Simulation summary

Q: What does r2SCAN+U give for BrClFe [#82]?
A: The maximum local magnetic moment is 3.60 Bohr magnetons, the magnetic polarization J is 0.00 T and the energy of the lowest non-ferromagnetic order relative to the ferromagnetic state is -1 meV per magnetic atom.

Task: estimate the r2SCAN+rVV10 result for rock-salt EuTe [Fm-3m].
Answer: maximum local magnetic moment 6.89 Bohr magnetons, magnetic polarization J 1.18 T, absolute DOS spin polarization at EF 99 % and energy of the lowest non-ferromagnetic order relative to the ferromagnetic state 11 meV per magnetic atom
In the lab, it shows an ordered moment of 6.94 μB (NaCl type, for Eu, extrapolated to 0 K).

Q: What does r2SCAN+rVV10 give for Mn5Ni6P6 [#139]?
A: The maximum local magnetic moment is 4.07 Bohr magnetons, the magnetic polarization J is 0.22 T, the absolute DOS spin polarization at EF is 11 % and the energy of the lowest non-ferromagnetic order relative to the ferromagnetic state is -161 meV per magnetic atom.

Q: What does r2SCAN meta-GGA give for CaO4 [#141]?
A: The maximum local magnetic moment is 0.33 Bohr magnetons, the magnetic polarization J is 0.00 T and the energy of the lowest non-ferromagnetic order relative to the ferromagnetic state is -8 meV per magnetic atom.

Task: estimate the DFT (PBE) result for ordered Zr0.5Ti0.5F3 [#225].
Answer: maximum local magnetic moment 1.14 Bohr magnetons, magnetic polarization J 0.17 T, absolute DOS spin polarization at EF 100 % and energy of the lowest non-ferromagnetic order relative to the ferromagnetic state 3 meV per magnetic atom

Task: estimate the r2SCAN+U result for F6Mn2Ni [#146].
Answer: maximum local magnetic moment 4.22 Bohr magnetons, magnetic polarization J 0.78 T and energy of the lowest non-ferromagnetic order relative to the ferromagnetic state -25.3 meV per magnetic atom

Task: estimate the r2SCAN meta-GGA result for Li2N2Zn [#137].
Answer: maximum local magnetic moment 0.75 Bohr magnetons, magnetic polarization J 0.45 T, absolute DOS spin polarization at EF 100 % and energy of the lowest non-ferromagnetic order relative to the ferromagnetic state 51 meV per magnetic atom

Task: estimate the r2SCAN meta-GGA result for breathing pyrochlore Cr4CuInS8.
Answer: maximum local magnetic moment 2.74 Bohr magnetons, magnetic polarization J 0.00 T and energy of the lowest non-ferromagnetic order relative to the ferromagnetic state -4 meV per magnetic atom
Measurements on it find an ordered moment of 2.54 μB (A-site ordered spinel (breathing pyrochlore), for Cr, 2 K, powder neutron diffraction).

Q: What does r2SCAN+rVV10 give for Sb5ScU3 [#193] (remark: the magnetic order is undecided)?
A: The maximum local magnetic moment is 2.49 Bohr magnetons, the magnetic polarization J is 0.38 T, the absolute DOS spin polarization at EF is 54 % and the energy of the lowest non-ferromagnetic order relative to the ferromagnetic state is 0.0 meV per magnetic atom.

Task: estimate the r2SCAN meta-GGA result for Gd2Fe6Be11 [R-3m].
Answer: maximum local magnetic moment 7.22 Bohr magnetons, magnetic polarization J 0.11 T, absolute DOS spin polarization at EF 9 % and energy of the lowest non-ferromagnetic order relative to the ferromagnetic state -72 meV per magnetic atom

Task: estimate the r2SCAN+U result for CrLiO4V [#10].
Answer: maximum local magnetic moment 2.37 Bohr magnetons, magnetic polarization J 0.00 T and energy of the lowest non-ferromagnetic order relative to the ferromagnetic state -8.5 meV per magnetic atom

Q: What does r2SCAN+U+rVV10 give for F4MnSn [#43]?
A: The maximum local magnetic moment is 4.16 Bohr magnetons, the magnetic polarization J is 0.00 T and the energy of the lowest non-ferromagnetic order relative to the ferromagnetic state is -6 meV per magnetic atom.

Q: What does r2SCAN meta-GGA give for EuNO2V [#123]?
A: The maximum local magnetic moment is 6.49 Bohr magnetons, the magnetic polarization J is 1.41 T, the absolute DOS spin polarization at EF is 80 % and the energy of the lowest non-ferromagnetic order relative to the ferromagnetic state is 10 meV per magnetic atom.

Task: estimate the HSE06 hybrid DFT result for MnO4V [#109].
Answer: maximum local magnetic moment 2.64 Bohr magnetons, magnetic polarization J 0.83 T and energy of the lowest non-ferromagnetic order relative to the ferromagnetic state 10 meV per magnetic atom

Task: estimate the r2SCAN+U result for CsFeMo2O8 [#164] (remark: the magnetic order is undecided).
Answer: maximum local magnetic moment 4.05 Bohr magnetons, magnetic polarization J 0.00 T and energy of the lowest non-ferromagnetic order relative to the ferromagnetic state 0.0 meV per magnetic atom

Task: estimate the r2SCAN meta-GGA result for BiHf5Ni2 [#140].
Answer: maximum local magnetic moment 0.24 Bohr magnetons, magnetic polarization J 0.08 T, absolute DOS spin polarization at EF 21 % and energy of the lowest non-ferromagnetic order relative to the ferromagnetic state 13 meV per magnetic atom

Q: What does r2SCAN meta-GGA give for Co7Ge [#229]?
A: The maximum local magnetic moment is 2.10 Bohr magnetons, the magnetic polarization J is 1.67 T, the absolute DOS spin polarization at EF is 58 % and the energy of the lowest non-ferromagnetic order relative to the ferromagnetic state is 123 meV per magnetic atom.

Task: estimate the r2SCAN+U+rVV10 result for Cl6CoCsW [#187].
Answer: maximum local magnetic moment 2.64 Bohr magnetons and magnetic polarization J 0.00 T

Q: What does DFT (PBE) give for Mn2O6W [#163]?
A: The maximum local magnetic moment is 3.86 Bohr magnetons, the magnetic polarization J is 0.24 T and the energy of the lowest non-ferromagnetic order relative to the ferromagnetic state is -117 meV per magnetic atom.

Task: estimate the r2SCAN meta-GGA result for CoO6Pt3 [#65].
Answer: maximum local magnetic moment 2.60 Bohr magnetons, magnetic polarization J 0.00 T and energy of the lowest non-ferromagnetic order relative to the ferromagnetic state -6 meV per magnetic atom

Q: What does r2SCAN+U give for Mn9O8Cl2 [P-4m2] (remark: the magnetic order is undecided)?
A: The maximum local magnetic moment is 4.02 Bohr magnetons, the magnetic polarization J is 0.20 T and the energy of the lowest non-ferromagnetic order relative to the ferromagnetic state is -164 meV per magnetic atom.

Task: estimate the r2SCAN+rVV10 result for Cl7MoTc [#12].
Answer: maximum local magnetic moment 1.66 Bohr magnetons and magnetic polarization J 0.00 T

Q: What does r2SCAN meta-GGA give for F3ORu [#5]?
A: The maximum local magnetic moment is 1.16 Bohr magnetons, the magnetic polarization J is 0.00 T and the energy of the lowest non-ferromagnetic order relative to the ferromagnetic state is -184 meV per magnetic atom.

Q: What does r2SCAN meta-GGA give for TaWFe2B2 [Pmn21]?
A: The maximum local magnetic moment is 2.02 Bohr magnetons, the magnetic polarization J is 0.00 T, the absolute DOS spin polarization at EF is 0.0 % and the energy of the lowest non-ferromagnetic order relative to the ferromagnetic state is -18 meV per magnetic atom.

Task: estimate the r2SCAN+U result for HNiO4Os [#9].
Answer: maximum local magnetic moment 1.64 Bohr magnetons and magnetic polarization J 0.00 T

Q: What does r2SCAN+U+rVV10 give for Ni(OH)3·H2O [#5] (remark: the magnetic order is undecided)?
A: The maximum local magnetic moment is 1.66 Bohr magnetons, the magnetic polarization J is 0.17 T and the energy of the lowest non-ferromagnetic order relative to the ferromagnetic state is 0.0 meV per magnetic atom.

Q: What does r2SCAN+U give for Br12Cs4Mn3 [#166] (remark: the magnetic order is undecided)?
A: The maximum local magnetic moment is 4.52 Bohr magnetons, the magnetic polarization J is 0.24 T, the absolute DOS spin polarization at EF is 100 % and the energy of the lowest non-ferromagnetic order relative to the ferromagnetic state is 1 meV per magnetic atom.

Task: estimate the r2SCAN meta-GGA result for CaCuSi [P63/mmc].
Answer: maximum local magnetic moment 0.04 Bohr magnetons, magnetic polarization J 0.04 T, absolute DOS spin polarization at EF 46 % and energy of the lowest non-ferromagnetic order relative to the ferromagnetic state 3 meV per magnetic atom

Task: estimate the r2SCAN meta-GGA result for AgF6Pt [#2].
Answer: maximum local magnetic moment 0.48 Bohr magnetons, magnetic polarization J 0.00 T and energy of the lowest non-ferromagnetic order relative to the ferromagnetic state -1 meV per magnetic atom

Task: estimate the r2SCAN meta-GGA result for Al4MnW [#181].
Answer: maximum local magnetic moment 3.17 Bohr magnetons, magnetic polarization J 0.39 T, absolute DOS spin polarization at EF 88 % and energy of the lowest non-ferromagnetic order relative to the ferromagnetic state 56 meV per magnetic atom

Q: What does r2SCAN+U give for FeGeO3 [#1]?
A: The maximum local magnetic moment is 3.42 Bohr magnetons, the magnetic polarization J is 0.00 T and the energy of the lowest non-ferromagnetic order relative to the ferromagnetic state is -5 meV per magnetic atom.

Q: What does r2SCAN meta-GGA give for Ba2CoCu2O2S2 [#139]?
A: The maximum local magnetic moment is 2.37 Bohr magnetons and the magnetic polarization J is 0.00 T.
In experiments on Ba2CoCu2O2S2 (I4/mmm), the ordered moment is 4.45 μB (for Co, powder neutron diffraction).